Computed values

## rock-salt holmium arsenide, (110) plane strained biaxially by -3%
DFT-PBE results
remark: not the ground state
net magnetic moment μ: 1.92 μB/atom

## NiAs-type rhodium monotelluride
DFT-PBE results
DOS within ~0.2 eV of E$_F$: 0.614 states/eV per atom
⟨v$_F$⟩: 5.103 10⁵ m/s

## Hg$_2$K in Imma, orthorhombic, under uniaxial strain of +1.2% in the [100] direction
PET-MAD-S 1.6 (machine-learned potential) results
average volume per atom: 31.8 A^3/atom
experiment: unstrained Hg2K (Imma): volume = 30.55 Å³/atom (diffraction)

## Al2SeS in P-6m2, -3.6% biaxial strain in the (0001) plane, other dimensions held
DFT (LDA) results
ΔE vs. the undeformed cell: 26.76 meV atom⁻¹
mean in-plane stress (negative in compression): -5.718 GPa

## ordered In$_{0.25}$Ga$_{0.75}$As in Amm2, orthorhombic, (001) plane strained biaxially by +4.5%
GFN1-xTB (tight binding) results
average volume per atom: 25.1 A^3/atom

## PbHfCSn in R3m
DFT (LDA) results
ΔE$_f$: 0.27 eV/atom

## ordered Ga$_{0.25}$Al$_{0.75}$As$_{0.25}$Sb$_{0.75}$ in Cm, monoclinic, (100)-plane biaxial strain: +2%, cell clamped out of plane
DFT-PBEsol results
mean nearest-neighbor separation: 2.598 Å
d$_{min}$(Al–first shell): 2.492 Å
longest Al–neighbour distance in the first coordination sphere: 2.752 Å

## spinel cadmium indium sulfide
DFT-PBEsol results
modulus of rigidity (Hill average): 23.33 GPa
Hill-averaged Young's modulus: 63.21 GPa
C$_{11}$: 88.49 GPa
C$_{12}$: 64.49 GPa
C$_{44}$: 36.33 GPa
experiment: C11 = 121.5 GPa (spinel, 300 K, Brillouin scattering), C12 = 24.6 GPa (spinel, 300 K, Brillouin scattering), C44 = 25.7 GPa (spinel, 300 K, Brillouin scattering)

## NaNiO$_2$ (sodium nickel oxide) in P2$_1$/c, monoclinic
PET-OMat-S (machine-learned potential) results
average volume per atom: 10.2 A^3/atom
experiment: NaNiO2 (C2/m): volume = 9.98 Å³/atom (diffraction)

## YLaMgO$_4$ in I4mm, tetragonal, at a pressure of 6 GPa
MS2 results
calculated E$_g$ (direct): 3.033 eV

## Al$_2$ScB$_3$N$_6$ in P-6m2, hexagonal, same cell size and shape as GaAl$_2$B$_3$N$_6$
hybrid DFT (HSE06) results
calculated bandgap energy: 0.00 eV

## Co$_4$GdB in P6/mmm, hexagonal
PBE+U results
maximum local spin moment: 7.010 μB

## β-bismuth monoiodide in C2/m, monoclinic, (100)-plane biaxial strain: +3.6%, cell clamped out of plane
HSE06@PBE results
calculated E$_g$ (direct): 0.859 eV
experiment: BiI (C2/m): band gap = 0.12 eV (at 316 K, by angle-resolved photoemission, on a single crystal)

## TaWSi$_4$ in Cmme, orthorhombic
DFT-PBEsol results
ΔE$_f$: -0.48 eV/atom

## SnZrO$_4$ in Cmmm, orthorhombic, (010) plane strained biaxially by -2%
MACE-MPA-0 (machine-learned potential) results
ΔE vs. the undeformed cell: 16.91 meV atom⁻¹
mean in-plane stress (negative in compression): -10.74 GPa

## wurtzite magnesium oxide, (11-20)-plane biaxial strain: +3%, cell clamped out of plane
GW (G0W0@PBE) results
calculated E$_g$ (direct): 5.323 eV
experiment: unstrained MgO (rock-salt, Fm-3m): band gap = 7.8 eV (approximate)

## Ge$_5$Si in P3m1, trigonal, (11-20) plane strained biaxially by +0.75%
GFN1-xTB (tight binding) results
remark: without LO-TO splitting
highest phonon wavenumber at q = 0 (without LO–TO splitting): 313 cm⁻¹

## ordered W$_{0.25}$Mo$_{0.75}$Te$_2$ in Pmm2, orthorhombic
optB88-vdW results
reciprocal of the direction-averaged inverse hole effective mass: 1.377 m0

## Li$_2$KBN$_2$ in I4/mmm, tetragonal, (110) plane strained biaxially by +1%
HSE06@PBE results
calculated bandgap energy: 4.74 eV

## VS$_2$ (vanadium disulfide) in Pa-3, cubic, (001) plane strained biaxially by +1%
CHGNet 0.3.0 (machine-learned potential) results
average volume per atom: 16.4 A^3/atom

## VPtNi in Pmmm, -1.5% biaxial strain in the (001) plane
DFT (LDA) results
DOS within ~0.2 eV of E$_F$: 0.771 states/eV per atom

## ordered Cd$_{0.5}$Zn$_{0.5}$O in R3m, rhombohedral
DFT (LDA) results
ΔE$_f$: -1.45 eV/atom

## TiSiN$_2$O in Cc, monoclinic
DFT-PBEsol results
remark: doubtful: it includes the strain energy of another functional's geometry
ΔE$_f$: -1.72 eV/atom

## cubic perovskite SrFeO3 in Pm-3m, spins alternating (111) planes
DFT-PBEsol results
crystal density: 5.762 g cm⁻³
mean nearest-neighbor separation: 2.061 Å
experiment: SrFeO3 (perovskite, Pm-3m): density = 5.488 g/cm³ (from unit-cell volume)